DFT results

## cubic titanium magnesium carbide Ti3MgC (Pm-3m)
GAM results
bulk modulus B0: 131 GPa

## orthorhombic Mn-Co-Pt-Au compound MnCoPtAu (Pmmm)
r²SCAN results
remark: not the ground state
N(E) within ~0.4 eV of EF: 0.412 states/eV per atom
frequency of the highest optical mode at Γ in the computed cell: 235.9 cm⁻¹
largest on-site spin moment: 4.250 Bohr magnetons

## tetragonal barium platinum selenide Ba2PtSe (P4/mmm)
GGA-PBEsol results
remark: doubtful
static dielectric constant ε0: 20.1

## trigonal cadmium mercury zinc selenide CdHgZn2Se4 (P3m1), at 4 GPa
HSE06 results
lattice parameter along the a axis: 4.081 Å
c-axis lattice parameter: 13.60 Å
volumetric mass density: 6.432 g cm⁻³
mean nearest-neighbour distance: 2.487 Å
shortest Cd nearest-neighbour distance: 2.571 Å
maximum distance from Cd to its first-shell neighbors: 2.583 Å

## rhombohedral Pt-Ni-Cu-Al compound Pt2NiCuAl2 (R3m)
HSE06 results
lowest zone-center optical phonon frequency (negative if imaginary): 70.73 cm⁻¹

## tetragonal Ba-Sc-Al compound BaScAl (P4/nmm)
HISS results
remark: without LO-TO splitting
highest phonon wavenumber at q = 0 (without LO–TO splitting): 244 cm⁻¹

## Cs3Ag3P2 (R-3m)
LDA results
remark: doubtful
CBM effective mass: 0.45 m_0

## Rb2NaP (P63/mmc), +1.5% biaxial strain in the (0001) plane
GGA-PBEsol results
strain energy: 1.422 meV atom⁻¹
average in-plane stress (tensile positive): 0.505 GPa

## trigonal cadmium mercury zinc telluride Cd3HgZn2Te6 (P3m1)
PET-OMat-S (machine-learned potential) results
Hill-averaged shear modulus GH: 14.91 GPa
Hill-averaged Young's modulus: 39.32 GPa
elastic stiffness coefficient c11: 58.81 GPa
elastic stiffness coefficient c12: 25.73 GPa
elastic stiffness coefficient c13: 22.46 GPa
elastic stiffness coefficient c33: 66.34 GPa

## monoclinic GeTiO4 (Cc)
r²SCAN results
atomic volume: 20.3 A^3/atom

## galena (PbS) (Fm-3m), +4.5% shear strain between [110] and [001]
r²SCAN+rVV10 results
strain energy: 3.322 meV atom⁻¹
shearing stress (τ): 0.903 GPa

## trigonal Cd2Zn2SeTe3 (P3m1)
GGA-PBEsol results
E_form: -0.39 eV atom⁻¹

## tetragonal silver gallium scandium sulfide Ag2GaScS4 (I-4)
LDA results
atomic volume: 21.5 A^3/atom

## rhombohedral cesium magnesium cadmium phosphide CsMg2Cd2P3 (R-3m)
LDA results
hole eff. mass (directional harmonic avg.): 0.153 m_0

## Al3Co4Si4 (I-43m), on the lattice of Mg3Co4Si4
r²SCAN results
mean nearest-neighbour distance: 2.298 Å
mean distance between the aluminum site and the 8 closest atoms: 2.810 Å

## rhombohedral calcium cadmium oxide CaCdO2 (R-3m)
LAK results
atomic volume: 13.9 A^3/atom

## monoclinic hafnium titanium sulfide HfTiS6 (Pm)
PET-OMat-S+D3(BJ) (machine-learned potential) results
frequency of the highest optical mode at Γ in the computed cell: 548.4 cm⁻¹
mixing energy relative to HfS3 and TiS3 in the P21/m structure: 14.31 meV atom⁻¹

## trigonal Pt-Ag-Cu compound PtAgCu (P3m1)
GGA-PBEsol results
ρ(300 K): 3.5 μΩ cm

## rhombohedral Co4P4Se3S (R3)
PBEsol+U results
bulk modulus B0: 154 GPa

## monoclinic copper indium aluminum oxide Cu2InAlO4 (C2/m)
r²SCAN results
theoretical energy gap: 1.28 eV

## monoclinic Ge5C3 (Cm), -1% biaxial strain in the (001) plane
HSE06 results
theoretical energy gap: 0.00 eV

## L12 ZrIr3 (Pm-3m)
LDA results
N(E) within ~0.2 eV of EF: 0.676 states/eV per atom
average band velocity magnitude at EF: 5.325 10⁵ m/s

## trigonal cadmium zinc telluride Cd3ZnTe4 (P3m1)
GGA-PBEsol results
CBM effective mass: 0.07 m_0

## SrMgC2O6 (R-3)
r²SCAN+D3(BJ) results
atomic volume: 11.3 A^3/atom

## monoclinic magnesium cadmium selenide MgCd3Se4 (C2/m)
HSE06 results
theoretical energy gap: 0.64 eV

## La2Mn3CoGe4 (C222)
r²SCAN results
N(E) within ~0.4 eV of EF: 0.475 states/eV per atom
spin polarisation in the vicinity of the Fermi level: -35.51 %
frequency of the highest optical mode at Γ in the computed cell: 248.5 cm⁻¹
largest on-site spin moment: 4.006 Bohr magnetons
mixing energy relative to LaMn2Ge2 and LaCo2Ge2 in the I4/mmm structure: 6.594 meV atom⁻¹

## monoclinic SnPbGe3Si3 (Pm)
r²SCAN results
E_form: 0.16 eV atom⁻¹

## rhombohedral MgCd3SSe3 (R3m), +1% biaxial strain in the (0001) plane
rev-vdW-DF2 results
theoretical energy gap: 0.77 eV

## trigonal BaBiAsO6 (P312)
MACE-MPA-0 (machine-learned potential) results
bulk modulus B0: 81 GPa

## Bi2WO6 (Aea2), at 6 GPa
r²SCAN results
lattice parameter along the a axis: 5.431 Å
unit cell dimension b: 15.99 Å
c-axis lattice parameter: 5.400 Å
volumetric mass density: 9.885 g cm⁻³
mean nearest-neighbour distance: 1.987 Å
maximum distance from W to its first-shell neighbors: 1.861 Å
measured: Bi2WO6 (Aea2): a = 5.461 Å (nanostructure, powder XRD, on the paper's own axes); Bi2WO6 (Pca21) at ambient pressure: density 9.5 g/cm³

## Cu4Zr2Se3S3 (Cm)
GGA-PBEsol results
bulk modulus B0: 55 GPa

## trigonal Ga4Te3Se (P3m1), +1.5% shear strain between [0001] and [11-20]
rVV10 results
remark: doubtful: the gap is so narrow that the bands may be crossed or inverted
theoretical energy gap: 0.13 eV